1. NaLuS2 [R-3m]: hybrid DFT (HSE06) computed VBM–CBM gap 3.30 eV
2. silver iodate [Pca2₁, no. 29]: HSE06, corrected for spin-orbit coupling computed VBM–CBM gap 4.02 eV; vs measured: band gap = 3.4 eV (approximate value)
3. ferric selenite [P6₃/m, no. 176]: r2SCANh computed VBM–CBM gap 3.23 eV
4. cubic perovskite cesium tin trichloride: r2SCAN+D4 computed VBM–CBM gap 0.92 eV; vs measured: band gap = 2.83 eV (cubic perovskite, powder, 300 K, UV-visible diffuse reflectance)
5. tetragonal silver thiogallate, r2SCAN-optimized structure: B3LYP computed VBM–CBM gap 2.51 eV; vs measured: band gap = 2.68 eV (chalcopyrite)
6. cubic lanthana: B3LYP computed VBM–CBM gap 5.27 eV; vs measured: La2O3 (C-form, Ia-3): optical gap = 5.6 eV (film, onset of strong absorption, UV absorption edge)
7. B1 holmium nitride: r2SCAN0 (remark: 4f levels left out) computed VBM–CBM gap 1.80 eV; vs measured: HoN (Fm-3m): smallest direct gap = 1.48 eV (film, optical spectroscopy)
8. half-Heusler ErPdSb: r2SCAN, corrected for spin-orbit coupling (remark: 4f levels left out) computed VBM–CBM gap 0.21 eV; vs measured: band gap = 0.28 eV (polycrystal, Arrhenius slope of high-temperature resistivity)